Computed values

Crystal & Space group & System & experiment & Method & Result \\
\hline
4H-SiC crystal grown at 1200 °C (anion share 1) with Al incorporated at 10^17.4 cm⁻³ & - & - & - & HSE06 defect energies in mass action & log10 p (cm^-3) 16.65; supersaturation Δμ -0.663 eV \\
K5Tl(IO3)6 & P3 & - & - & r²SCAN & theoretical Eg 3.3 eV \\
TiCuSn & P6_3mc, #186 & - & - & r²SCAN & formation energy from the elements -0.2 eV/atom \\
Li6CaB8O16 & P2, #3 & - & - & r²SCAN & ion-clamped dielectric constant (r²SCAN) 2.85 \\
Th7Ni3 & P6_3mc, #186 & - & - & PBE & net spin moment 0.0 μB/atom \\
Ba3Sc2O5S & P4/mmm, #123 & - & - & r²SCAN & V/N 18 A^3/atom \\
hR24-WB3 & - & - & - & r²SCAN & formation energy from the elements -0.3 eV/atom \\
B2SeS2 & I4_1md, #109 & phosphorus substituting for sulfur (PS) & - & the study of a defect (r2SCAN+rVV10, against HSE06's band edges, with one trapped carrier's self-interaction removed) & E_f(defect) at EF = (EV + EC)/2 for the most favorable chemical potentials 1.08 eV \\
Rb6Sr3P4S16 & I-4, #82 & no spin & - & r2SCAN+rVV10 & V/N 28 A^3/atom \\
Ir3Ga (112) & I4/mmm, #139 & - & - & r²SCAN & specific surface energy 1.9 J/m2 \\
Pt2GeTe & P3m1 & (0001) surface & - & r²SCAN & specific surface energy 0.3 J/m2 \\
ZrCuAuSn & P6_3mc, #186 & - & - & r²SCAN & net spin moment 0.0 μB/atom \\
Ti2Sb & I4/mmm, #139 & - & - & r2SCAN+rVV10 & net spin moment 0.0 μB/atom \\
InOBr & Pmmn, #59 & - & - & r2SCAN+rVV10 & crystal density 5.49 g cm⁻³; energy above the convex hull of competing phases -2 meV per atom; cohesive energy per atom 3.84 eV/atom \\
ScNi2SiC & Cmcm, #63 & - & - & r²SCAN & formation energy from the elements -0.5 eV/atom \\
BaIn2As2 & P6_3/mmc, #194 & - & - & r2SCAN+rVV10 & theoretical Eg 0.0 eV \\
NaInI2 & R-3m & - & - & HSE06 & theoretical Eg 2.7 eV \\
AcNi2Al3 & Cmcm, #63 & - & - & PBE & net spin moment 0.0 μB/atom \\
GdRu3Si2 & P6/mmm & - & - & r²SCAN & largest atom-resolved magnetic moment 7.15 μB; magnetization 0.72 T; abs(P(EF)) 27 %; magnetic energy difference ΔE = E_other − EFM (lowest-energy other order) 62 meV per magnetic atom \\
Pr4Zn2P2O5 & R-3m, #166 & - & - & r²SCAN & V/N 17 A^3/atom \\
crystal of SnSe grown at anion share 1 and a temperature of 500 °C, with thallium doping of 10^20.2 per cm³ & - & - & - & VASP (PBEsol) & log10 p (cm^-3) 20.29; acceptor ionization energy 0.00121 eV; log10 of the compensating charge concentration in cm⁻³ 13.91; supersaturation Δμ -0.353 eV \\
ZnP2H4 & I-42d, #122 & - & - & HSE06 & theoretical Eg 4.3 eV \\
1T-GeI2 & - & - & band gap = 2.59 eV (optical measurement) & DD-r2SCANH with spin-orbit coupling & theoretical Eg 2.7 eV \\
HfO2: the (−111) surface of monoclinic HfO2 with 1 N, 1 O and 2 H added, structure 86dee6 & - & - & - & our DFT code (PBEsol) & net change in energy since the start -4.85 eV \\